Computed values

* Al3Be2Cu3Co4 [P4/mmm]: r²SCAN mean atomic volume 10.6 Å³ per atom
* TaBiBa2O6 [C2/m]: r²SCAN mean atomic volume 15.8 Å³ per atom
* Li4LaBi3 [P4/mmm]: GGA-PBE mean atomic volume 25.3 Å³ per atom
* PbTlSeCl [P4/mmm]: r²SCAN+rVV10 mean atomic volume 30.2 Å³ per atom
* AuK2P [Cmcm]: r²SCAN+rVV10 mean atomic volume 27.2 Å³ per atom [measured: volume 27.90 Å³/atom (diffraction)]
* epsilon-gallium monoselenide: r²SCAN+rVV10 mean atomic volume 24.5 Å³ per atom [measured: volume 24.14 Å³/atom (diffraction)]
* Pd2O [Pn-3m]: r²SCAN mean atomic volume 14.9 Å³ per atom
* CsPoF5 [P4mm]: r²SCAN mean atomic volume 23.9 Å³ per atom
* CuSeCl7 [P1]: r²SCAN mean atomic volume 28.5 Å³ per atom
* Sn8Ir4Mo3 [P-3m1]: r²SCAN mean atomic volume 19.7 Å³ per atom
* AlIr3Tm2 [P63/mmc]: r²SCAN mean atomic volume 17.3 Å³ per atom
* FeZr4P [P4/mcc], nonmagnetic calculation: r²SCAN mean atomic volume 18.8 Å³ per atom
* BaCaF6 [P2/m]: r²SCAN+rVV10 mean atomic volume 13.9 Å³ per atom
* (H3O)GeCl3 [R3]: r²SCAN+D4 mean atomic volume 19.6 Å³ per atom
* LiBF4 [I-42m]: r²SCAN mean atomic volume 10.3 Å³ per atom [measured: LiBF4 (P3121): volume 12.67 Å³/atom (200 K, diffraction)]
* β-plumbous oxide: r²SCAN+rVV10 mean atomic volume 19.2 Å³ per atom [measured: volume 19.30 Å³/atom (diffraction)]
* RbAlTiO4 [Cm]: r²SCAN mean atomic volume 18.4 Å³ per atom
* zinc nitride fluoride (Zn2NF) [Pmc21]: r²SCAN mean atomic volume 13.6 Å³ per atom
* ReBaN3 [R3m]: r²SCAN mean atomic volume 14.2 Å³ per atom
* NbAuS2 [P63/mmc]: r²SCAN mean atomic volume 18.8 Å³ per atom
* Sr3SnS4 [R3m]: r²SCAN mean atomic volume 27.5 Å³ per atom
* In2Cd2K3As4 [I-4m2]: r²SCAN mean atomic volume 29.1 Å³ per atom
* calcium tellurite (CaTeO3) [Pnma]: r²SCAN mean atomic volume 15.1 Å³ per atom [measured: CaTeO3 (P-1): volume 16.44 Å³/atom (250 K, diffraction)]
* NiAg2O2 [C2/m]: r²SCAN mean atomic volume 11.9 Å³ per atom [measured: volume 11.82 Å³/atom (diffraction)]
* MoCdZn8 [P-3m1]: r²SCAN mean atomic volume 14.9 Å³ per atom
* AgRhC2O6 [P63/m]: r²SCAN+D4 mean atomic volume 10.8 Å³ per atom
* gamma-magnesium dihydride [Pbcn]: r²SCAN mean atomic volume 9.8 Å³ per atom [measured: MgH2 (P42/mnm): volume 10.27 Å³/atom (diffraction)]
* Yb2Pd2In [P4/mbm]: r²SCAN mean atomic volume 21.8 Å³ per atom
* NaLi(BF4)2 [P-4]: r²SCAN+rVV10 mean atomic volume 15.4 Å³ per atom
* NaZn2ScO4 [R3m]: HSE mean atomic volume 11.8 Å³ per atom
* SnPdNa [Pnma]: r²SCAN mean atomic volume 21.8 Å³ per atom
* AuTl4Te2I [I4/mcm]: r²SCAN mean atomic volume 33.8 Å³ per atom